First-principles data

| formula | space group | method | remark | formation energy [eV atom⁻¹] | experiment |
|---|---|---|---|---|---|
| NaTaN2 | R-3m, No. 166 | PET-OMat-S (machine-learned potential) | - | -0.7 | - |
| CaCdZnS3 | P3m1 | PBEsol+D3 | - | -1.1 | - |
| GaAlNAs | Pmm2, No. 25 | MACE-MPA-0 (machine-learned potential) | doubtful: it relaxed to a cell whose proportions differ from the given one's by over 8% | -0.4 | - |
| VWO5 | Pmn21, No. 31 | WC | doubtful: it includes the strain energy of another functional's geometry | -2.4 | - |
| Zr3N2 | R3m, No. 160 | PET-OMat-S (machine-learned potential) | - | -1.4 | - |
| CdHg2SeTe2 | P3m1, No. 156 | r2SCAN meta-GGA | - | -0.4 | - |
| SnSiS2F2 | Pmn21, No. 31 | rev-vdW-DF2 | - | -1.5 | - |
| Ag12Sn3Sb | Pmm2, No. 25 | r2SCAN meta-GGA | - | 0.0 | - |
| Ba2SnRuO6 | Fm-3m, No. 225 | DFT (PBE) | - | -1.9 | - |
| Rb4TiSe4 | P-43m, No. 215 | DFT (PBE) | doubtful: it includes the strain energy of another functional's geometry | -1.2 | - |
| CdSnNAs | R3m, No. 160 | DFT (PBEsol) | - | 0.3 | - |
| β-Si3N4 | - | r2SCAN meta-GGA | - | -1.3 | formation enthalpy -828 kJ/mol (powder, 298.15 K, fluorine combustion calorimetry) |
| Ni5Ga3Ge2 | Cmcm, No. 63 | DFT (PBE) | - | -0.4 | - |
| Ti2NbVN4 | R3m, No. 160 | BLYP | doubtful: it includes the strain energy of another functional's geometry | -1.5 | - |
| NaTl-type LiZn | - | PET-OMAD-S (machine-learned potential) | - | -0.2 | - |
| ScInN2 | P4/mmm, No. 123 | r2SCAN meta-GGA | - | -1.0 | - |
| CsCuI3 | C2221, No. 20 | MACE-MPA-0 (machine-learned potential) | - | -0.8 | - |
| Sr3MgNb2O9 | P-3m1, No. 164 | DFT (PBE) | - | -2.9 | - |
| CaGeP2 | P3m1, No. 156 | DFT (PBEsol) | - | -0.2 | - |
| Sr2ZrSnO6 | Pmm2 | DFT (PBEsol) | doubtful: it includes the strain energy of another functional's geometry | -2.9 | - |
| SnGe4S3Te2 | R3m, No. 160 | rev-vdW-DF2 | - | -0.3 | - |
| MoSnSe4 | P-6m2, No. 187 | vdW-DF-cx | - | -0.3 | - |
| Cs2Sn4Cl5Br5 | Cm, No. 8 | PET-OMAD-S (machine-learned potential) | - | -1.3 | - |
| W2TiN3 | P-6m2 | SevenNet-0 (machine-learned potential) | - | -0.7 | - |
| Li3BaGaTe4 | P-43m, No. 215 | PET-OMAD-S (machine-learned potential) | - | -0.7 | - |
| BaPbTi2O6 | P4/mmm, No. 123 | DFT (PBE) | - | -2.8 | - |
| Sn5C4Ge | R3m, No. 160 | DFT-LDA | - | 0.8 | - |
| α-quartz SiO2 | - | DFT-LDA | doubtful: it includes the strain energy of another functional's geometry | -3.1 | formation enthalpy -911 kJ/mol, or -3.15 eV/atom (α quartz, 298.15 K) |
| TiTa | R-3m, No. 166 | MACE-MPA-0 (machine-learned potential) | - | 0.1 | - |
| CdZn7S6Te2 | P3m1, No. 156 | DFT (PBEsol) | - | -0.6 | - |
| TiSnPt2S8 | C2/m, No. 12 | DFT (PBE) | - | -0.5 | - |
| Sc7BN8 | Cmmm, No. 65 | DFT-LDA | - | -1.8 | - |